| Compound | Space group | System | Theory | Remark | Result | measured |
|---|---|---|---|---|---|---|
| CdCN2 | I-4m2 | - | DFT (PBEsol) | - | CBM effective mass 0.73 mₑ | - |
| Sn5GeSi3C | Cm | at 1 GPa | SG4 | - | computed electronic band gap 0.00 eV | - |
| MgLaAg₂Cu₂ | P3̄m1 | - | hybrid DFT (HSE06) | - | lowest zone-centre optic mode frequency (negative when imaginary) 61.91 cm⁻¹ | - |
| YCu₃P | I4mm | cell parameters taken from YRh₃P | DFT (PBEsol) | - | average nearest-neighbor distance 2.470 Å; mean distance between the Cu site and its first-shell neighbors 2.365 Å | - |
| InNiBi | F4̄3m | cell parameters taken from InNiSb | TM | - | D(E) averaged from about 0.2 eV below to about 0.2 eV above E_F 0.366 states/eV per atom; mean Fermi velocity ⟨v_F⟩ 7.972 10⁵ m/s; largest local spin magnetic moment μ_spin 0.000 μB | - |
| Hf2SnSb3 | P-4m2 | +2.25% biaxial strain in the (100) plane, other dimensions held | PET-OMAD-S (machine-learned potential) | - | lowest zone-centre optic mode frequency (negative when imaginary) 61.75 cm⁻¹ | - |
| bismuth oxysulphide | Pnnm | uniaxial strain ε = +1% along [001] | hybrid DFT (HSE06) | - | first-shell S bond distance (max.) 3.904 Å | - |
| Ga₃In₂P₄Sb | Cm | - | HSE03 | - | CBM effective mass 0.09 mₑ | - |
| indium oxide chloride | Pmmn | - | r²SCAN+D3(BJ) | - | average volume per atom 19.4 Å3/atom | - |
| CoAgCu₃ | R3m | - | MACE-MPA-0 (machine-learned potential) | without LO-TO splitting | maximum zone-center phonon frequency (no LO-TO splitting) 226 cm⁻¹ | - |
| L12 NbRh₃ | - | biaxially strained by -1.5% in the (110) plane | hybrid DFT (HSE06) | - | D(E) averaged from about 0.2 eV below to about 0.2 eV above E_F 0.353 states/eV per atom; mean Fermi velocity ⟨v_F⟩ 7.057 10⁵ m/s; strain energy 12.68 meV per atom; mean biaxial stress (tension positive) -9.597 GPa | - |
| CoMo₃ | Immm | uniaxial strain ε = +1% along [001] | SevenNet-l3i5 (machine-learned potential) | - | strain energy 0.540 meV per atom; applied uniaxial stress (σ > 0 for tension) 1.171 GPa | - |
| Cr7Ir | I4/mmm | - | PBEsol+DMFT | - | highest long-lived on-site d-electron moment in the paramagnetic (PM) phase 0.592 μB; largest instantaneous d-electron local moment 2.189 μB; quasiparticle mass renormalization 1.517 | - |
| A15 trivanadium silicide | Pm3̄n | uniaxial strain ε = -0.8% along [111] | AM05 | - | average volume per atom 12.5 Å3/atom | unstrained V3Si (Pm-3n): volume 13.15 Å³/atom (diffraction) |
| Ge₃Si₂C | P3m1 | biaxially strained by +1% in the (101̄0) plane | DFT (r2SCAN) | - | average volume per atom 18.4 Å3/atom | - |
| HgCd₃Se₂Te₂ | Cmm2 | - | PET-OMat-S (machine-learned potential) | - | bulk elastic modulus 38 GPa | - |